Simulation summary

[BEEF-vdW] Ti3GeC2 MAX phase: lattice constant a = 3.098 Å, lattice constant c = 17.887 Å; vs experiment: a = 3.077, c = 17.76 Å (Ti3SiC2 type)
[RPBE] rock-salt MnO: highest phonon at Γ with LO-TO splitting = 427 cm⁻¹, LO phonon at Γ = 427 cm⁻¹; vs experiment: zone-centre LO phonon = 552 cm⁻¹ (rocksalt, 298 K, IR reflectance)
[DFT-PBEsol] zircon-type LuVO4 (I41/amd): energy of formation = -3.04 eV/atom
[rVV10] half-Heusler NbFeSb: elastic constant C33 = 294 GPa, elastic constant C44 = 63.4 GPa, elastic constant C66 = 63.4 GPa
[rev-vdW-DF2] FeB-type MnB (Pnma): volume = 8.2 Å³/atom; vs experiment: volume = 8.59 Å³/atom (300 K, diffraction)
[HSE06+D3] UB4 (P4/mbm) (remark: in its own antiferromagnetic order): net moment = 0.00 μB/atom
[r²SCAN with independent particles and G0W0's gap, at long wavelengths] CaF2 (Fm-3m), geometry: r2SCAN: refractive index = 1.42, birefringence = 0.000; vs experiment: refractive index = 1.43 (fluorite, at 1000 nm); CaF2 (Fm-3m): size of the birefringence = 0.0025 (evaporated film, from columnar microstructure, optic axis normal to film)
[DFT-r2SCAN] KH3Se2O6 (Pbcn): cohesive energy = 3.58 eV per atom
[RPBE] B2 IrAl (Pm-3m): lattice constant a = 3.031 Å; vs experiment: a = 2.987 Å (B2, Ir-rich, nominal 49 at.% Al, powder metallurgy alloy, XRD)
[RPBE] PbBi2S4 (Pnma) (remark: it relaxed far from the starting structure): volume = 28.9 Å³/atom; vs experiment: volume = 25.19 Å³/atom (diffraction)
[revPBE+D3] AlV4S8 (F-43m): energy of formation = -1.04 eV/atom
[RPBE] FeI2 (P-3m1) (remark: in its own antiferromagnetic order): net moment = 0.00 μB/atom
[DFT-PBEsol] monoclinic Cu2GeS3: volume = 17.9 Å³/atom
[DFT-PBEsol] NbAu2 (P6/mmm): volume = 16.8 Å³/atom; vs experiment: volume = 16.89 Å³/atom (diffraction)
[DFT (LDA)] CsCl-type PdAl: lattice constant a = 3.016 Å; vs experiment: a = 3.036 Å (CsCl type, high-temperature form)
[DFT-PBE] Ti3AlC2 MAX phase (remark: without LO-TO splitting): top optical phonon = 654 cm-1; vs experiment: highest zone-centre phonon = 663 cm⁻¹ (by Raman scattering)